r2SCAN+DMFT at 600 K with no U on the anions predicts that AlNiS7Y3 (space group P63) (double counting: following, bands: r2scan, kelvin: 600) has a spectral weight on magnetic ions normalised to the total at the poorer edge of the DMFT energy gap, assigned 0 if there is no gap or a broad band sets it of 26 %.
r2SCAN meta-GGA predicts that Co3FeZr2 (space group R-3m) has a formation energy from the elements of -0.22 eV/atom.
r2SCAN+rVV10 gives L21 AlCo2Nb a largest site-resolved magnetic moment of 1.19 μB, a spontaneous magnetization of 0.45 T, a magnitude of the spin polarization at the Fermi level of 100 % and an energy gain of the FM state over the most stable alternative spin configuration of 127 meV per magnetic atom. In experiments on AlCo2Nb (Fm-3m), the ordered moment is 0.67 μB (for Co) and the saturation moment per atom is 0.3375 μB.
r2SCAN meta-GGA predicts that KLiBeO2 (space group C2/c) has an elastic shear modulus of 53 GPa and a Young's modulus of 133 GPa.
r2SCAN meta-GGA gives ordered Hg0.2Cd0.8S (space group R3m) a formation energy from the elements of -0.69 eV/atom.
r2SCAN meta-GGA predicts that SnTa5 (space group Cmmm) has a net magnetic moment μ of 0.00 μ_B/atom.
r2SCAN meta-GGA gives LiO2Ta (space group P63/mmc) an electronic contribution to the dielectric constant from r2SCAN of 7.37.
r2SCAN+rVV10 gives Ac2Ge2Te (space group Cmmm) a computed E_gap of 0.00 eV.
r2SCAN meta-GGA gives NiAs-type CuSn (space group P63/mmc) an elastic shear modulus of 42 GPa and a Young's modulus of 109 GPa.
r2SCAN meta-GGA gives Al8Fe4Hf (space group I4/mmm) a formation energy from the elements of -0.36 eV/atom.
r2SCAN meta-GGA gives B2Fe6Ge(110) (space group Immm) (another cut) an E_surf of 2.01 J m-2.
r2SCAN meta-GGA gives P12Ru19Zr5 (space group P-62m) (no spin) an elastic shear modulus of 101 GPa and a Young's modulus of 268 GPa.
r2SCAN meta-GGA predicts that Ge7Ni4Ti4(301) (space group I4/mmm) (no spin) has an E_surf of 1.51 J m-2.
r2SCAN+rVV10 predicts that Ba2SiSe3S (space group P21) has an elastic shear modulus of 18 GPa and a Young's modulus of 46 GPa.
r2SCAN meta-GGA predicts that the (112) surface of CaIrSn2 (space group Cmcm) has an E_surf of 0.88 J m-2.
r2SCAN meta-GGA gives ordered FeGa0.25Al0.75 (space group Pmmm) an elastic shear modulus of 80 GPa and a Young's modulus of 202 GPa.
r2SCAN meta-GGA predicts that TiIn (space group P4/mmm) has a largest site-resolved magnetic moment of 0.82 μB, a spontaneous magnetization of 0.00 T, a magnitude of the spin polarization at the Fermi level of 0.00 % and an energy gain of the FM state over the most stable alternative spin configuration of -17 meV per magnetic atom.
HSE06 hybrid DFT predicts that N3Sc4Si (space group P21/m) (no spin) has a computed E_gap of 0.00 eV.
r2SCAN meta-GGA predicts that BiC2Zr3(0001) (space group P63/mmc) has an E_surf of 1.06 J m-2.
HSE06 hybrid DFT gives IrKSe2 (space group P-3m1) a computed E_gap of 1.99 eV.
r2SCAN+rVV10 predicts that In2P4SnZn (space group I-4) has a bulk modulus B of 73 GPa.
r2SCAN+U predicts that La5O12V2 (space group C2) has a formation energy from the elements of -3.42 eV/atom.
r2SCAN meta-GGA predicts that MgPt2Si2 (space group C2/m) has an elastic shear modulus of 60 GPa and a Young's modulus of 158 GPa.
r2SCAN meta-GGA predicts that cubic GeMg2 has a density of 3.14 g cm⁻³, an energy relative to competing phases of -103 meV atom⁻¹ and an energy of cohesion of 2.79 eV/atom. Measurements on it find a density of 3.08 g/cm³ (antifluorite).
HSE06 hybrid DFT predicts that Bi2O7Pt2 pyrochlore has a formation energy from the elements of -0.81 eV/atom.
r2SCAN meta-GGA gives LiSbTeO6 (space group R3) a computed E_gap of 2.24 eV.
the RPA on formation and cohesion (on r2SCAN's orbitals) gives BCuIr (space group Fdd2) an E_coh (RPA) of 5.53 eV/atom and a RPA formation energy of -0.16 eV/atom.
r2SCAN meta-GGA predicts that chalcopyrite As2BeSi(110) (space group I-42d) has an E_surf of 1.00 J m-2.
r2SCAN meta-GGA gives La3Th3Si4 (space group Amm2) a net magnetic moment μ of 0.00 μ_B/atom.
phonons alone in r2SCAN, at 300 K predicts that Li2PtGa (space group F-43m) has an electronic mean free path ℓ at T = 300 K calculated with r²SCAN of 10.7 nm.
r2SCAN meta-GGA predicts that CNZr2 (space group R-3m) has a density of 6.88 g cm⁻³, an energy relative to competing phases of 8 meV atom⁻¹, an energy of cohesion of 7.47 eV/atom and a total density of states (TDOS) at E_F of 0.25 per eV per atom.
r2SCAN+U, by a search for non-collinear orders gives ludwigite-type BCu2FeO5 a total magnetization from a noncollinear calculation of 0.00 μB per formula unit.